Computed values

Calculations on Ti<sub>3</sub>GeO<sub>8</sub> [P2/m, no. 10] with G0W0 from r2SCAN (with r2SCAN's spin-orbit coupling added) yield a calculated spin-orbit-corrected G0W0 minimum direct gap of 3.37 eV and a calculated energy difference between the lowest direct and fundamental quasiparticle gaps (G₀W₀ including spin–orbit coupling) of 0.00 eV.
Calculations on the (110) surface of SrCu [Pm-3m] with r2SCAN+rVV10 yield a work function φ of 2.70 eV.
With r²SCAN, we obtain for Ga<sub>11</sub>Fe<sub>4</sub>Mn<sub>9</sub> [Cmmm, no. 65] (remark: the magnetic order is undecided) a largest atom-resolved magnetic moment of 3.83 μ_B, a net magnetization of 0.13 T, a magnitude of the spin polarisation of the Fermi-level density of states of 3 % and a min(E<sub>non</sub>-FM) − E<sub>FM</sub> of -14 meV per magnetic atom.
Calculations on Ba<sub>2</sub>SiTe<sub>4</sub> [P2<sub>1</sub>/m, no. 11] with HSE06+D3 yield a mean atomic volume of 34.9 Å³/atom.
Calculations on Al<sub>4</sub>CaSr [F-43m, no. 216] with r²SCAN yield a bulk modulus B of 56 GPa.
Calculations on SnTl<sub>2</sub>Cl<sub>4</sub>F<sub>2</sub>(110) [C2/m, no. 12] with HSE06, as a correction to r2SCAN+rVV10 yield an IP (HSE06) of 8.30 eV and an E<sub>vac</sub> − E<sub>CBM</sub> (HSE06, most stable face) of 3.52 eV.
Calculations on ZnNaP [P4/nmm, no. 129] with r²SCAN yield an optical dielectric constant calculated with r2SCAN of 7.87.
With HSE06+D3, we obtain for AlGa<sub>3</sub>N<sub>4</sub> [Pm, no. 6] a calculated minimum vertical gap between the valence and conduction bands of 3.91 eV, a calculated band gap with SOC of 3.91 eV, a density of 5.58 g cm⁻³ and a formation energy ΔE<sub>cp</sub> relative to the most competing phases of 4 meV/atom. In experiments on Al0.25Ga0.75N (alloy, amorphous), the optical gap is 4.1 eV (film, from transmission cutoff near 300 nm, UV-visible transmission). In experiments on AlGa3N4 (alloy, P63mc), the band gap is 3.95 eV (film, 106 nm, 300 K, spectroscopic ellipsometry).
Calculations on the (21-31) surface of MgRh3B2 [P6/mmm] with r²SCAN yield a work function φ of 4.56 eV.
Calculations on spinel ZnIn2O4 [Fd-3m] with NEVPT2 yield a Cr³⁺ ⁴T2 band energy of 2.078 eV and an energy of the ⁴T1(F) ligand-field band of trivalent chromium of 3.09 eV.
With r²SCAN, we obtain for PdCo<sub>3</sub> [P6<sub>3</sub>/mmc, no. 194] a mean atomic volume of 11.9 Å³/atom.
Calculations on zincblende BeSe [F-43m, no. 216] with r2SCAN+rVV10 (remark: no self-trapped carrier was found) yield a hole self-trapping energy of 0.00 eV.
Calculations on Bi<sub>2</sub>RhLa<sub>5</sub>(011) [Pnma, no. 62] with r2SCAN+rVV10 yield a work function φ of 2.95 eV.
With r2SCAN+rVV10, we obtain for a Ni interstitial defect (Ni<sub>i</sub>) in Hg<sub>3</sub>MgTe<sub>4</sub> [P-43m, no. 215] a volume change on inserting one Ni atom of 11.3 Å^3 and a change in total magnetization of the cell upon insertion of one Ni atom of 0.07 μ_B.
Calculations on hexagonal MgRbF<sub>3</sub> with r²SCAN yield a formation enthalpy of -3.54 eV per atom.
Calculations on GeSb2Te4 [R3m] with r2SCAN+D4 yield a formation enthalpy of -0.10 eV per atom. Experimentally, GeSb2Te4 (layered tetradymite-like, R-3m) has a formation enthalpy of -79.14 kJ/mol (298 K, silver-saturated, extrapolated from 455-505 K, EMF of galvanic cells).
Calculations on BiTi2O6 [P-31m] with r²SCAN yield a density of 6.25 g cm⁻³, a formation energy ΔE<sub>cp</sub> relative to the most competing phases of 235 meV/atom and an E<sub>coh</sub> of 5.55 eV per atom.
Calculations on K2NiF4-type SnBa<sub>2</sub>O<sub>4</sub> with an optimally tuned hybrid with spin-orbit coupling yield a calculated band gap of 5.02 eV.
With r²SCAN, we obtain for grossite (Al<sub>4</sub>CaO<sub>7</sub>) (remark: with most of the surface rearranged) an elongation of the equilibrium crystal shape of 1.17, a Wulff shape flatness of 1.49, a Wulff area fraction of the main facet family of 29 %, a surface energy weighted by Wulff facet area fractions of 1.31 J/m², an E<sub>f</sub> of a 5 nm nanoparticle of -3.181 eV per atom and a particle sphericity from the Wulff construction of 0.903.
Calculations on BiPtSb [P2<sub>1</sub>3, no. 198] with r2SCAN+rVV10 yield a formation enthalpy of -0.39 eV per atom.
With r²SCAN, we obtain for the (20-21) surface of BaPd3Sn2 [P6mm] a surface formation energy of 0.73 J/m².
With r²SCAN, we obtain for SnGaBa<sub>2</sub>N(10-1) [P2<sub>1</sub>/m, no. 11] a surface formation energy of 0.59 J/m².
Calculations on Zr<sub>48</sub>Sc<sub>16</sub>C [I4/mmm, no. 139] (non-spin-polarized) with r²SCAN yield a mean atomic volume of 23.2 Å³/atom.
Calculations on KGeP(10-11) [P6<sub>3</sub>mc, no. 186] with r2SCAN+rVV10 (remark: may be polar) yield a surface formation energy of 0.67 J/m².